formula & symmetry & case & theory & remark & result & measured \\
\hline
In2 Ir1 Mg4 Ni1 & P$\bar{6}$m2 & - & HSE06 hybrid DFT & - & DOS near E$_F$ (about ±0.2 eV) 0.449 states/eV per atom & - \\
Ta3Mo2Rh & P4/mmm & - & DFT-LDA & - & DOS near E$_F$ (about ±0.2 eV) 0.658 states/eV per atom & - \\
F4 Tl2 V1 & I4/mmm & -2% biaxial strain in the (110) plane & r2SCAN meta-GGA & - & DOS near E$_F$ (about ±0.2 eV) 0.135 states/eV per atom; spin polarization near the Fermi level 85.74 %; largest local spin magnetic moment μ$_{spin}$ 2.649 Bohr magnetons; strain energy E$_s$ 3.459 meV/atom; half-trace of the in-plane stress tensor (compression negative) -1.471 GPa & - \\
Co4 Ru1 W1 & F$\bar{4}$3m & - & LDA (VWN) & - & DOS near E$_F$ (about ±0.2 eV) 1.736 states/eV per atom; spin polarization near the Fermi level -39.62 %; largest local spin magnetic moment μ$_{spin}$ 0.577 Bohr magnetons & - \\
Ag1 Hg1 La2 & Fm$\bar{3}$m & - & r2SCAN+rVV10 & doubtful & DOS near E$_F$ (about ±0.2 eV) 0.928 states/eV per atom & - \\
As1 Ba4 S3 & Pm$\bar{3}$m & - & r2SCAN meta-GGA & - & DOS near E$_F$ (about ±0.2 eV) 0.523 states/eV per atom; shear modulus (VRH average) 21.00 GPa; aggregate Young's modulus Y (VRH) 53.87 GPa; stiffness matrix element C11 81.84 GPa; stiffness matrix element C12 21.00 GPa; stiffness matrix element C44 16.33 GPa & - \\
Ba3 Nb1 O5 & Immm & - & r2SCAN meta-GGA & - & DOS near E$_F$ (about ±0.2 eV) 0.441 states/eV per atom & - \\
Cu2 Ni1 & Cmcm & - & HSE06 hybrid DFT & - & DOS near E$_F$ (about ±0.2 eV) 0.242 states/eV per atom; shear modulus (VRH average) 60.57 GPa; aggregate Young's modulus Y (VRH) 160.6 GPa; Hill-averaged Poisson ratio 0.326; aggregate compressional wave velocity V$_P$ 5.095 km/s; transverse sound velocity v$_t$ of the polycrystalline aggregate 2.591 km/s & - \\
Fe1 Mo3 & Pm$\bar{3}$n & - & HISS & - & DOS near E$_F$ (about ±0.2 eV) 0.467 states/eV per atom; shear modulus (VRH average) 103.2 GPa; aggregate Young's modulus Y (VRH) 272.7 GPa; stiffness matrix element C11 508.5 GPa; stiffness matrix element C12 127.3 GPa; stiffness matrix element C44 66.71 GPa & - \\
Hf4 N3 & C2/m & -1% biaxial strain in the (001) plane & AM05 & - & DOS near E$_F$ (about ±0.2 eV) 0.340 states/eV per atom & - \\
Al2 Mn1 Ta1 & P4/mmm & - & HSE06 hybrid DFT & doubtful: it relaxed to a cell whose proportions differ from the given one's by over 8% & DOS near E$_F$ (about ±0.2 eV) 0.371 states/eV per atom; spin polarization near the Fermi level -37.39 %; shear modulus (VRH average) 72.58 GPa; aggregate Young's modulus Y (VRH) 178.2 GPa; stiffness matrix element C11 267.1 GPa; stiffness matrix element C12 24.84 GPa & - \\
Au1 Rh1 Sc1 Sn1 & I$\bar{4}$m2 & - & DFT-LDA & - & DOS near E$_F$ (about ±0.2 eV) 0.620 states/eV per atom; mean magnitude of the group velocity on the Fermi surface 3.595 10⁵ m/s & - \\
PtNi2In4 & R-3m & +3% uniaxial strain along [0001] & DFT (PBEsol) & - & DOS near E$_F$ (about ±0.2 eV) 0.521 states/eV per atom; strain energy E$_s$ 1.892 meV/atom; applied uniaxial stress (σ > 0 for tension) 1.063 GPa & - \\
NbMn2Fe & P4/mmm & on the lattice of NbRu2Fe & rVV10 & - & DOS near E$_F$ (about ±0.2 eV) 1.477 states/eV per atom; mean magnitude of the group velocity on the Fermi surface 2.278 10⁵ m/s; spin polarization near the Fermi level 5.21 %; largest local spin magnetic moment μ$_{spin}$ 2.284 Bohr magnetons; magnetocrystalline anisotropy energy (positive for an easy axis) -0.005 meV/atom; magnetocrystalline anisotropy constant K (K > 0 for an easy axis) -0.057 MJ/m³ & - \\
Dy1 O2 Rb1 & R$\bar{3}$m & - & OFR2 & doubtful: the average over energy may be far from the value at the Fermi level itself, and can even change the other way & DOS near E$_F$ (about ±0.2 eV) 1.062 states/eV per atom & - \\
Au1 In1 Ni1 Pd3 & P$\bar{6}$m2 & - & DFT-LDA & doubtful: the average over energy may be far from the value at the Fermi level itself, and can even change the other way & DOS near E$_F$ (about ±0.2 eV) 0.516 states/eV per atom & - \\
hexagonal MgB$_2$ & - & - & DFT (PBEsol) & - & DOS near E$_F$ (about ±0.2 eV) 0.232 states/eV per atom; mean magnitude of the group velocity on the Fermi surface 8.501 10⁵ m/s & - \\
Cr1 Ge1 Mn2 S6 & R3 & +4.5% uniaxial strain along [0001] & DFT (PBEsol) & - & DOS near E$_F$ (about ±0.2 eV) 0.535 states/eV per atom; spin polarization near the Fermi level -61.93 %; largest local spin magnetic moment μ$_{spin}$ 2.389 Bohr magnetons; strain energy E$_s$ 10.90 meV/atom; applied uniaxial stress (σ > 0 for tension) 4.978 GPa & - \\
Ge1 Sn2 Ti3 Zr3 & P$\bar{6}$2m & - & r2SCAN meta-GGA & - & DOS near E$_F$ (about ±0.2 eV) 0.519 states/eV per atom & - \\
B1 Cu4 Ni2 Ti2 & I4/mmm & on the lattice of Ti2Rh4Ni2B & DFT (PBEsol) & - & DOS near E$_F$ (about ±0.2 eV) 1.239 states/eV per atom; spin polarization near the Fermi level 15.32 %; largest local spin magnetic moment μ$_{spin}$ 0.556 Bohr magnetons & - \\
Ni4 W1 & I4/m & - & HSE06 hybrid DFT & - & DOS near E$_F$ (about ±0.2 eV) 0.512 states/eV per atom; shear modulus (VRH average) 103.4 GPa; aggregate Young's modulus Y (VRH) 273.5 GPa; stiffness matrix element C11 361.2 GPa; stiffness matrix element C12 186.8 GPa; stiffness matrix element C13 217.6 GPa & Ni4 W1 (alloy, Fm-3m): Young's modulus = 253 GPa (film, nanoindentation) \\
rock-salt GaTe & Fm$\bar{3}$m & +1% uniaxial strain along [110], other dimensions held & DFT (PBEsol) & - & DOS near E$_F$ (about ±0.2 eV) 0.392 states/eV per atom; mean magnitude of the group velocity on the Fermi surface 11.62 10⁵ m/s; strain energy E$_s$ 0.467 meV/atom; applied uniaxial stress (σ > 0 for tension) 0.806 GPa & - \\
Ni1 Ru3 & Imm2 & - & DFT (PBEsol) & - & DOS near E$_F$ (about ±0.2 eV) 1.073 states/eV per atom; mean magnitude of the group velocity on the Fermi surface 3.354 10⁵ m/s; shear modulus (VRH average) 148.1 GPa; aggregate Young's modulus Y (VRH) 384.0 GPa; Hill-averaged Poisson ratio 0.296; aggregate compressional wave velocity V$_P$ 6.575 km/s & - \\
PtPd2NiGe4 & Pm & +4.5% uniaxial strain along [001] & MS2 & - & DOS near E$_F$ (about ±0.2 eV) 0.336 states/eV per atom & - \\
bcc Fe & Im-3m & +1% biaxial strain in the (110) plane & PBEsol+SOC & - & DOS near E$_F$ (about ±0.2 eV) 0.952 states/eV per atom; largest local spin magnetic moment μ$_{spin}$ 2.099 Bohr magnetons; maximum absolute local orbital moment 0.045 Bohr magnetons & unstrained Fe (Im-3m): ordered moment = 2.18 μB (for Fe, net of 3d and 4s parts, neutron diffraction) \\
WC-type NbN & - & +1.5% shear strain between [0001] and [11-20] & DFT (PBEsol) & - & DOS near E$_F$ (about ±0.2 eV) 0.126 states/eV per atom; strain energy E$_s$ 1.755 meV/atom; shear stress σ$_s$ 3.516 GPa & - \\
Mn4 N1 & Pm$\bar{3}$m & - & HSE06 hybrid DFT & - & DOS near E$_F$ (about ±0.2 eV) 0.516 states/eV per atom; spin polarization near the Fermi level -81.85 %; largest local spin magnetic moment μ$_{spin}$ 4.181 Bohr magnetons & ordered moment = 3.7 μB (for Mn, 300 K, corner Mn site, neutron diffraction) \\
Pt8AgAu & P2/m & - & MGGAC & - & DOS near E$_F$ (about ±0.2 eV) 1.210 states/eV per atom & - \\
Sc4Rh3Cu & P4/mmm & - & vdW-DF3-opt1 & - & DOS near E$_F$ (about ±0.2 eV) 0.484 states/eV per atom & - \\
Al1 Ge1 Ir2 Mn2 Ti2 & P$\bar{4}$m2 & - & SCAN+rVV10 & - & DOS near E$_F$ (about ±0.2 eV) 0.502 states/eV per atom; spin polarization near the Fermi level -83.01 %; largest local spin magnetic moment μ$_{spin}$ 0.551 Bohr magnetons & - \\
Lu2C & P-3m1 & on the lattice of Sc2C & MS2 & - & DOS near E$_F$ (about ±0.2 eV) 0.678 states/eV per atom; mean magnitude of the group velocity on the Fermi surface 2.305 10⁵ m/s & - \\
Al4 Cu2 Nb3 & C2/m & - & vdW-DF-cx & - & DOS near E$_F$ (about ±0.2 eV) 0.572 states/eV per atom & - \\